DFT results

Co1 Rh1 Sn1 Zn1 (110) surface (F-43m, no. 216), 4.3 Å film by r2SCAN meta-GGA (remark: doubtful) → electron work function 4.49 eV
Mo2 Nb1 W1 (110) surface (F-43m, no. 216), 6.7 Å film by MS-PBEl → electron work function 4.58 eV
Co5 Ga6 Ni1, (010) thin film, about 12 Å thick ({110} on the underlying cubic axes), with Rh for the outermost Co by mBEEF → electron work function 4.89 eV
Ag1 Ge2 Hf1 (101) surface (P4/nmm, no. 129), 10.7 Å film by HSE06 hybrid DFT → electron work function 4.90 eV
PtTe2 (P63mc), sheet, 3 layers by rVV10 (remark: doubtful) → electron work function 4.53 eV; vs expt.: PtTe2 (1T, P-3m1): work function 4.65 eV (single crystal, (001) face, ultraviolet photoelectron spectroscopy)
C4 Mo1 Si3 (010) surface (Cm, no. 8), 4.6 Å film by MS-PBEl → electron work function 4.60 eV
Au2 La1 Mg1 Zn2 (11-20) surface (P-3m1, no. 164), 8.9 Å film by AM05 → electron work function 3.39 eV
Al1 In2 (010) surface (Fddd, no. 70), 4.8 Å film by vdW-DF → electron work function 3.98 eV